DFT results

crystal, symmetry, system, functional, remark, result, measured
BiBa₂SbO₆, #8, "m/n superlattice, m = 2, n = 2", DFT (PBEsol), -, cell volume per atom 15.7 Å³/atom, BiBa2SbO6 (R-3): volume 15.66 Å³/atom (diffraction)
GaInSSe₂, -, ultrathin sheet, rev-vdW-DF2, doubtful, conduction band minimum below the vacuum level 4.51 eV, -
Ta-Mo-Fe compound Ta₂MoFe, #123, -, hybrid DFT (HSE06), -, mean density of states in a window of roughly ±0.4 eV centred on E_F 0.550 states/eV per atom; spin polarisation of the electronic states near the Fermi level 9.63 %; maximum site-projected spin moment 2.348 Bohr magnetons, -
ordered Ti₃Sn₀.₅Ge₀.₅N, #12, "m/n superlattice, m = 2, n = 2", DFT (r2SCAN), -, mean density of states in a window of roughly ±0.4 eV centred on E_F 0.581 states/eV per atom, -
Ba2Sr2SeSTe2, Pmm2, 1 + 1 superlattice, DFT (r2SCAN), doubtful, conduction-band effective mass 0.40 m_e, -
manganese gallium selenide (Mn₂Ga₂Se₅), -, "ultrathin sheet, parallel-stacked bilayer, Se on top of Ga", BEEF-vdW, doubtful, spin polarisation of the electronic states near the Fermi level 14.92 %, -
Ag-Au compound AgAu, #51, "m/n superlattice, m = 1, n = 1", HISS, -, theoretical VBM–CBM gap 0.00 eV, -
Ta-V-W compound Ta₄VW, #47, "m/n superlattice, m = 1, n = 1", DFT (r2SCAN), -, mean density of states in a window of roughly ±0.4 eV centred on E_F 1.187 states/eV per atom, -
Zr2Ir4SnSi, C2/m, 2 + 2 superlattice, vdW-DF-cx, -, theoretical VBM–CBM gap 0.00 eV, -
hafnium bismuth telluride (HfBiTe), -, "ultrathin sheet, parallel bilayer, Te-on-Te stacking", DFT (LDA), -, mean density of states in a window of roughly ±0.2 eV centred on E_F 0.432 states/eV per atom; bilayer binding energy 0.410 J/m^2, -
magnesium zirconium oxide (MgZrO₃), #161, -, optB88-vdW, doubtful, hole conductivity effective mass (directional harmonic mean) 2.931 m_e, -
ordered VSi₀.₅Ge₀.₅O₂, #166, "m/n superlattice, m = 1, n = 1", DFT (r2SCAN), -, ΔH_f -1.78 eV/atom, -
HfFeZn2Ag2, Imm2, 1 + 1 superlattice, DFT (r2SCAN), -, theoretical VBM–CBM gap 0.00 eV, -
Zr-Au-Ga compound ZrAuGa, #194, -, DFT (PBEsol), -, B_0 140 GPa, -
CuCeOS, #129, -, MACE-MPA-0 (machine-learned potential), -, ΔH_f -2.03 eV/atom, -
Mg₂Ca₂EuSrP₂As₂, #8, "m/n superlattice, m = 1, n = 1", MACE-MPA-0 (machine-learned potential), -, shear modulus (VRH average) 29.18 GPa; Young's modulus (Voigt–Reuss–Hill average) 72.49 GPa; Γ-point frequency of the computational cell's topmost phonon branch 306.9 1/cm; VRH Poisson's ratio 0.242; longitudinal sound speed in the polycrystalline material 4.771 km/s; shear sound speed (polycrystalline) 2.782 km/s, -
Al₂S₂Te, #109, -, PET-OMat-S (machine-learned potential), -, elastic modulus C44 17.41 GPa; Γ-point frequency of the computational cell's topmost phonon branch 461.5 1/cm; VRH Poisson's ratio 0.217; longitudinal sound speed in the polycrystalline material 3.910 km/s; shear sound speed (polycrystalline) 2.351 km/s; Θ_D (elastic) 260.4 K, -
magnesium gallium sulfide (Mg₂Ga₂S₅), -, "ultrathin sheet, 2L, θ = 0°, S aligned over a deeper S atom", HISS, -, theoretical VBM–CBM gap 2.98 eV, -
hafnium iridium palladium silicide (Hf₂IrPdSi₂), #26, "m/n superlattice, m = 1, n = 1", TPSS, -, mean density of states in a window of roughly ±0.4 eV centred on E_F 0.509 states/eV per atom, -
cerium platinum silicide (CePtSi), #109, -, DFT (PBEsol), -, ΔH_f -1.07 eV/atom, -
Ba-Pt-Ga-Sn compound BaPtGaSn₂, #107, -, hybrid DFT (HSE06), -, mean density of states in a window of roughly ±0.4 eV centred on E_F 0.310 states/eV per atom, -
gold indium antimonide (Au₂In₂Sb), #164, -, rMS-RPBEl, doubtful: it includes the strain energy of another functional's geometry, ΔH_f -0.15 eV/atom, -
NbGa, I41/amd, -, PET-OMat-S (machine-learned potential), -, ΔH_f -0.31 eV/atom, -
IrRuLaAsSi, #99, "m/n superlattice, m = 1, n = 1", PBEsol+DMFT, -, largest lasting magnetic moment of any d shell in the paramagnetic regime 0.041 Bohr magnetons; largest instantaneous d-shell magnetic moment 1.444 Bohr magnetons; m*/m_band 1.045, -
D022 Al₃Nb, -, -, PET-OMat-S (machine-learned potential), -, ΔH_f -0.42 eV/atom, -
SrLi2O2, I41/amd, -, hybrid DFT (HSE06), -, conduction-band effective mass 0.45 m_e, -
niobium sulfide (Nb₂S₃), #11, -, PET-MAD-S 1.6 (machine-learned potential), -, B_0 87 GPa, -
Ir-Rh-Ga compound IrRh₂Ga₃, #123, -, PET-OMat-S (machine-learned potential), -, cell volume per atom 14.1 Å³/atom, -
ordered Cd₀.₅Hg₀.₅CN₂, #166, "m/n superlattice, m = 1, n = 1", DFT (LDA), -, cell volume per atom 13.0 Å³/atom, -
zinc hafnium tin oxide (Zn₂HfSnO₆), #146, "m/n superlattice, m = 2, n = 2", hybrid DFT (HSE06), -, conduction-band effective mass 0.32 m_e, -
ordered SrPt₂Sn₀.₅Ge₀.₅Si, #115, "m/n superlattice, m = 1, n = 1", vdW-DF-cx, "doubtful: the cells may differ in a second way, such as a distortion that only some of them made, so their differences needn't come from the stated change", mean density of states in a window of roughly ±0.4 eV centred on E_F 0.464 states/eV per atom, -
lanthanum tungsten nitride (LaWN₂), #123, -, WC, -, mean density of states in a window of roughly ±0.4 eV centred on E_F 0.334 states/eV per atom, -